Within HSE06, Sr6S5Te (C2/m) is found to have a theoretical energy band gap of 3.09 eV.

ScRh2Cu (P4/mmm) was studied in r2SCAN, where its theoretical energy band gap equals 0.00 eV.

CsNa2Bi (Pmmn) (at 3 GPa) was studied in HSE06, where its theoretical energy band gap equals 1.06 eV.

Within PBEsol, Zr3Co4Ge4 (Immm) (-2.4% biaxial strain in the (001) plane, other dimensions held) is found to have a theoretical energy band gap of 0.00 eV.

TeO2 (Fdd2) was studied in HSE06, where its theoretical energy band gap equals 4.45 eV. Measurements on TeO2 (P41212) find a band gap of 3.58 eV (powder, 295 K, diffuse reflectance).

Within WC, HgSn3Te3Se (Amm2) (on the lattice of PbSn3Te3Se) is found to have a theoretical energy band gap of 0.00 eV.

Within r²SCAN+SOC, HfGaAs (P4/nmm) is found to have a theoretical energy band gap of 0.00 eV.

SbGaF6 (R-3) was studied in HSE06, where its theoretical energy band gap equals 4.98 eV.

Within HSE06, MgCuAl4 (C2/m) (on the lattice of MgAgAl4) is found to have a theoretical energy band gap of 0.00 eV.

Rb3BiF6 (R3) was studied in HISS, where its theoretical energy band gap equals 6.88 eV.

TlCdRhCl6 (P312) was studied in mBJ, where its theoretical energy band gap equals 2.67 eV.

ordered Nb3Mo0.5W1.5 (Amm2) was studied in r2SCAN, where its theoretical energy band gap equals 0.00 eV.

Within HISS, OsGa3 (P42/mnm) is found to have a theoretical energy band gap of 1.32 eV.

Al2NP (R3m) (-3.6% biaxial strain in the (0001) plane) was studied in r²SCAN+rVV10, where its theoretical energy band gap equals 0.00 eV.

BaScSi (P4/nmm) was studied in WC, where its theoretical energy band gap equals 0.00 eV.

Within rSCAN, β-Nb2N (P-31m) is found to have a theoretical energy band gap of 0.00 eV. Experimentally, Nb2N (phase not stated) has a band gap of 0 eV (a metal, no gap).